Simulation summary

Al3GaIn4P8 (space group I-4m2, No. 119) was studied in PET-MAD-S 1.6+D3(BJ) (machine-learned potential), where its formation enthalpy equals -0.50 eV atom⁻¹.
Al2NiZn2Zr3Mg (space group Amm2, No. 38) was studied in PET-OMat-S (machine-learned potential), where its frequency of the lowest Γ-point optical mode (negative values denote imaginary frequencies) equals 108.1 cm^-1.
Within DFT-r2SCAN, BiGaZn2O6 (space group R3, No. 146) (remark: without LO-TO splitting) is found to have a top zone-centre optical mode of 636 cm^-1.
Within TM, Zn2MgO3 (space group I-4m2, No. 119) (at 6 GPa) is found to have a cell volume per atom of 11.5 Å³/atom.
Within DD-r2SCANH, RuTiTe (space group F-43m, No. 216) is found to have a theoretical lowest direct band-gap energy E_dir of 1.876 eV.
Within DFT (LDA), orthorhombic PbBr2 (at 2 GPa) is found to have a theoretical E_gap of 2.89 eV. In experiments on PbBr2 (Pnma) at ambient pressure, the band gap is 4.23 eV (from exciton spectrum).
YSbO3 (space group R3m) (on the lattice of InSbO3) was studied in DFT-HSE06, where its theoretical E_gap equals 4.60 eV.
Within DFT-HSE06, chalcopyrite AgAlS2 (space group I-42d) (+1% uniaxial strain along [001]) is found to have a theoretical E_gap of 3.17 eV. Experiment gives AgAlS2 (I-42d) a band gap of 3.19 eV (the energy of the direct band-edge exciton, at 300 K, by thermoreflectance spectroscopy, on a single crystal).
Within DFT-PBEsol, AlIn2N3 (space group P-3m1, No. 164) (-2.4% biaxial strain in the (0001) plane) is found to have a cell volume per atom of 10.7 Å³/atom.
HgLiCsSe2 (space group I-4m2, No. 119) was studied in PET-OMat-S+D3(BJ) (machine-learned potential), where its elastic modulus C44 equals 13.28 GPa, its Poisson's ratio from the Hill-averaged bulk and shear moduli equals 0.269, its longitudinal sound speed in the polycrystalline material equals 2.665 km s⁻¹, its shear sound speed (polycrystalline) equals 1.498 km s⁻¹ and its θD from the mean sound velocity equals 163.7 K.
Within DFT (LDA), beta1-Ni3Si is found to have a formation enthalpy of -0.55 eV atom⁻¹. Experiment gives it a formation enthalpy of -35.5 kcal/mol (298 K).
BiAlCa2O6 (space group R3, No. 146) was studied in DFT-PBEsol, where its formation enthalpy equals -2.36 eV atom⁻¹.
Al8P7As (space group P3m1, No. 156) (on the lattice of Ga8P7As) was studied in DFT-HSE06, where its theoretical lowest direct band-gap energy E_dir equals 2.918 eV.
Nb5Ti (space group P-6m2, No. 187) was studied in PET-OMat-S (machine-learned potential), where its highest phonon frequency at q = 0 for the cell used in the calculation equals 251.9 cm^-1.
Within DFT-HSE06, Ni3Nb (space group Fmmm, No. 69) is found to have a theoretical E_gap of 0.00 eV.
Al2Co3Si (space group P4/mmm, No. 123) was studied in DFT-r2SCAN, where its mean density of states in a window of roughly ±0.2 eV centred on EF equals 0.324 states/eV per atom, its spin polarization around the Fermi energy equals 57.12 % and its maximum site-projected spin moment equals 0.683 μ_B.